Simulation summary

Compound & Symmetry & System & Method & Remark & Result & experimental value \\
\hline
PbGeSi$_{14}$ & #111 & +1% biaxial strain in the (100) plane & PET-MAD-S 1.6 (machine-learned potential) & - & mean atomic volume 21.6 A^3/atom & - \\
ZnCoNiSi & #216 & at 6 GPa & PBE & - & lowest q = 0 optical phonon frequency ν$_{opt}$ (minus sign if imaginary) 186.1 1/cm & - \\
In$_3$Sc$_2$YN$_6$ & #5 & - & HSE06 & - & calculated min. direct gap 2.831 eV & - \\
CuVCl$_2$F & #12 & at 6 GPa & PBEsol & doubtful: it relaxed to a cell whose proportions differ from the given one's by over 8% & calculated E$_g$ 0.32 eV & - \\
PbSiCSn & #156 & on the lattice of GeSiCSn & AM05 & - & calculated E$_g$ 0.00 eV & - \\
gallium(II) selenide & - & two-dimensional (2D) nanosheet & PBE & - & mean distance to the closest neighbouring atom 2.479 Å; thickness d from the bottommost to the topmost atom 5.312 Å; lattice constant a 3.848 Å; b-axis lattice constant 22.47 Å; ⟨d⟩ from the Se site to its 3 NNs 2.509 Å & - \\
GeVN2F2 & Pm & - & PBEsol & - & N(E) within ~0.2 eV of E$_F$ 0.325 states/eV per atom; spin polarization near E$_F$ 83.78 %; largest local magnetic moment (spin contribution) 0.740 μ_B & - \\
NbTaP$_2$ & #25 & -0.5% uniaxial strain along [100] & LDA & - & N(E) within ~0.2 eV of E$_F$ 0.183 states/eV per atom; elastic strain energy 0.292 meV per atom; σ (uniaxial, tension positive) -1.153 GPa & - \\
Bi$_2$PbSe$_4$ & - & two-dimensional (2D) nanosheet, +3% uniaxial strain in its plane, at right angles to a shortest lattice vector, other dimensions held & r2SCAN & - & hole eff. mass (directional harmonic avg.) 0.838 m0; elastic strain energy 5.367 meV per atom; σ$_{2D}$ (uniaxial, tensile positive) 2.653 N/m & - \\
W$_2$ZnCdO$_8$ & #3 & - & PBE0@PBE & - & calculated min. direct gap 5.427 eV & - \\
ε-indium(II) selenide & #187 & - & PBE+D3(BJ) & - & calculated E$_g$ 0.29 eV & band gap = 1.31 eV (4 K, near-band-edge photoluminescence peak) \\
SnGe$_2$SiO$_8$ & #47 & - & rigid-ion Morse (force field) & - & incompressibility 270 GPa & - \\
AlInCu$_2$O$_4$ & #164 & - & WC & doubtful & hole eff. mass (directional harmonic avg.) 3.443 m0 & - \\
PdNi & #187 & - & PBE+D2 & - & mean atomic volume 12.8 A^3/atom & - \\
rutile titania & #136 & +0.75% biaxial strain in the (001) plane & r2SCAN & without LO-TO splitting & ω$_{max}$(Γ) 798 1/cm & unstrained TiO2 (rutile, P42/mnm): highest zone-centre phonon = 24.78 THz (B2g mode, Raman scattering) \\
RuPdSi2 & P21 & - & PET-OMat-S (machine-learned potential) & - & mean atomic volume 13.5 A^3/atom & - \\